Compound & System & Functional & Remark & Highest zone-center phonon frequency [cm⁻¹] & observed \\
\hline
zinc-blende ZnS & +2.4% biaxial strain in the (001) plane & PBEsol & without LO-TO splitting & 274 & unstrained ZnS (F-43m): highest zone-centre phonon 277 cm⁻¹ (Raman scattering at room temperature) \\